Calculated properties

At the r²SCAN+D3(BJ) level, epsilon-Bi2O3 (Pccn) (+3% biaxial strain in the (100) plane) shows a calculated energy band gap of 2.84 eV. Experimentally, unstrained Bi2O3 (cubic) has a band gap of 2.9 eV (300 K, approximate).

At the r2SCAN meta-GGA level, Ra2MgF6 (radium magnesium fluoride) (I4/mmm) shows a calculated minimum direct band gap of 7.391 eV.

At the HSE06 hybrid DFT level, Sc3In2AlN6 (scandium indium aluminum nitride) (Amm2) shows a calculated energy band gap of 1.94 eV.

At the SevenNet-0 (machine-learned potential) level, Na2ScBO4 (I-4) (remark: without LO-TO splitting) shows a highest optical phonon frequency at Γ of 828 cm^-1.

According to DFT (PBEsol), InAlBAs3 (Cm) has a transverse wave speed cT in a polycrystalline solid of 2.986 km s⁻¹ and a Debye temperature from elastic constants of 359.2 K.

At the r2SCAN meta-GGA level, InGaAl2Sb4 (indium gallium aluminum antimonide) (I-4) (remark: without LO-TO splitting) shows a highest optical phonon frequency at Γ of 321 cm^-1.

According to DFT (PBEsol), BiCuOSe (P4/nmm) has a min. optical phonon freq. at Γ (imag. as negative) of 52.83 cm^-1, a direction-averaged lattice contribution to the thermal conductivity at room temperature of 1.853 W/m-K, a κ_lat ⊥ c at room temperature of 2.284 W/m-K, a κL along the c axis at room temperature of 0.990 W/m-K and a κl,avg (300 K, no isotope scattering) of 1.855 W/m-K. As measured, BiCuOSe (P4/nmm) has a thermal conductivity of 1.02 W/(m K) (undoped, literature value) and a thermal conductivity of 0.6 W/(m K) (ZrCuSiAs type, 298 K, undoped).

According to MACE-MPA-0 (machine-learned potential), KCa2TaO5 (Immm) has a min. optical phonon freq. at Γ (imag. as negative) of 83.19 cm^-1.

At the r2SCAN meta-GGA level, ZnSnSSe (P2/m) shows a density of 5.685 g/cm^3, an average nearest-neighbor distance ⟨dNN⟩ of 2.702 Å, a unit-cell parameter a of 6.784 Å, a unit-cell edge length b of 3.930 Å, a lattice parameter c of 6.841 Å and a conventional unit-cell parameter β of 109.1 °.

According to r²SCAN+D3(BJ), 1T-platinum diselenide (P-3m1) (under uniaxial strain of +1.5% in the [11-20] direction) has a unit-cell parameter a of 3.734 Å, a lattice parameter c of 5.154 Å, a density of 9.334 g/cm^3, an average nearest-neighbor distance ⟨dNN⟩ of 2.511 Å, a shortest Pt–neighbor distance in the first coordination shell of 2.511 Å and a maximum distance from Pt to its first-shell neighbors of 2.522 Å. Measurements on unstrained PtSe2 (CdI2 type, P-3m1) find a = 3.73, c = 5.07 Å (X-ray diffraction). Measurements on unstrained PtSe2 (P-3m1) find a density of 9.53 g/cm³.

According to PET-OMat-S (machine-learned potential), WCo3Si4 (R3) has a bulk modulus B of 188 GPa.

At the r²SCAN+rVV10 level, Zn2AlNO2 (Cmc21) (remark: doubtful: it includes the strain energy of another functional's geometry) shows a formation energy per atom of -1.77 eV atom⁻¹.

According to r2SCAN meta-GGA, In3Al2GaSb6 (indium aluminum gallium antimonide) (P31m) (under biaxial strain of +1.5% in the (0001) plane) has a min. optical phonon freq. at Γ (imag. as negative) of 38.93 cm^-1.

At the HSE06 hybrid DFT level, B8 aluminum arsenide (uniaxial ε_[0001] = +2%, ε⊥ = 0) shows a calculated energy band gap of 0.00 eV. As measured, unstrained AlAs (F-43m) has a band gap of 2.16 eV.

At the PET-OMat-S (machine-learned potential) level, ε-tantalum nitride (P-62m) (under biaxial strain of -1.6% in the (0001) plane) shows a mean atomic volume of 11.3 A^3/atom. Experiment gives unstrained TaN (P-62m) a volume of 11.34 Å³/atom (diffraction).

At the Stillinger-Weber (force field) level, Hg5S2SeTe2 (I-4m2) shows a min. optical phonon freq. at Γ (imag. as negative) of 33.79 cm^-1.